Calculations on WMoSi4 (space group I41/amd, #141) with MACE-MPA-0 (machine-learned potential) yield a lowest optical-branch frequency at the BZ center (negative for an imaginary mode) of 126.7 1/cm.

With MACE-MPA-0 (machine-learned potential), we obtain for Ag2In2SnSb (space group P-4m2, #115) a ΔH_f of 0.00 eV atom⁻¹.

With PET-OMat-S (machine-learned potential), we obtain for Ta2VCN2 (space group Amm2, #38) a bulk modulus B of 279 GPa.

With GGA-PBEsol, we obtain for SiSn (space group P3m1, #156) a volume of 26.9 Å³/atom.

Calculations on löllingite-type ruthenium diarsenide (under uniaxial strain of +1.5% in the [010] direction) with r²SCAN yield a CBM effective mass of 0.78 m0.

With GGA-PBE, we obtain for In3AlO6 (space group R3, #146) (-2.4% axial strain along [0001] at fixed cross-section) an energy relative to the unstrained structure of 5.315 meV per atom and a tension-positive uniaxial stress of -5.716 GPa.

Calculations on In2Ga2P3Sb (space group Cmm2) (Ima2 order) with PBE0 (remark: doubtful: it includes the strain energy of another functional's geometry) yield a ΔE vs. Amm2 order of -3.662 meV per atom.

Calculations on a 2D sheet of SnSSe with HSE06@PBE (remark: doubtful) yield an ionisation energy of 6.60 eV.

Calculations on MgZn3S4 (space group Pm, #6) with HSE06@PBE yield a computed lowest direct band-gap energy E_dir of 3.590 eV. Experiment gives Zn0.75Mg0.25S (alloy, P63mc) a band gap of 3.95 eV (film, 300 K, optical transmission).

With GGA-PBE, we obtain for SnSi4Ge5 (space group Cm) (remark: without LO-TO splitting) a highest phonon wavenumber at q = 0 (without LO–TO splitting) of 388 1/cm.

Calculations on AgFeO2 (silver iron oxide) (space group Cmcm, #63) (under uniaxial strain of +3% in the [100] direction) with r2SCAN+rVV10 yield a largest on-site spin moment of 3.917 Bohr magnetons.

With LDA, we obtain for cubic Mo4GaSe8 ((001) in-plane biaxial strain of +0.8%) (remark: doubtful: the smearing may have much effect on the result) a largest on-site spin moment of 0.001 Bohr magnetons.